compound; symmetry; method; mean atomic volume [Å³ per atom]; lab value
Zr2CSi; Pmn21; LDA; 14.9; -
Au4 Mg3 Zn1; P4/mmm, tetragonal; PET-MAD-S 1.6 (machine-learned potential); 17.1; -
Ni1 Si1 Zr1; P6₃mc, hexagonal; SOGGA; 14.8; -
zinc; R3̄m, rhombohedral; PET-OMAD-S (machine-learned potential); 14.2; Zn (P63/mmc): volume 15.21 Å³/atom (diffraction)